tin monoselenide (I4/m), Al dopant on a Sn site (Al$_{Sn}$), 1 in 12
functional: DFT-PBEsol
calculated largest E$_{g}$ near the Fermi energy: 0.733 eV
calculated energy gap between occupied and unoccupied states: 0.000 eV
lab value: undoped SnSe (orthorhombic layered, Pnma): band gap = 0.98 eV (80 K, optical absorption)

SbTaO$_{4}$ (Pnna), W dopant on a Ta site (W$_{Ta}$), 1 in 8
functional: DFT-HSE06
calculated largest E$_{g}$ near the Fermi energy: 2.130 eV
calculated energy gap between occupied and unoccupied states: 1.165 eV
net spin magnetic moment per cell: 1 Bohr magnetons
largest atomic spin magnetic moment: 0.466 Bohr magnetons
lab value: undoped SbTaO4 (phase not stated): band gap = 3.7 eV (powder)

lithium cyanide (Pnma)
functional: DFT-HSE06
calculated largest E$_{g}$ near the Fermi energy: 7.420 eV
calculated energy gap between occupied and unoccupied states: 7.420 eV

Cs$_{3}$RbBr$_{4}$ (Cmmm), Cl dopant on a Br site (Cl$_{Br}$) (next to 5 Cs and 1 Rb), 1 in 16
functional: HSEsol
calculated largest E$_{g}$ near the Fermi energy: 5.291 eV
calculated energy gap between occupied and unoccupied states: 5.291 eV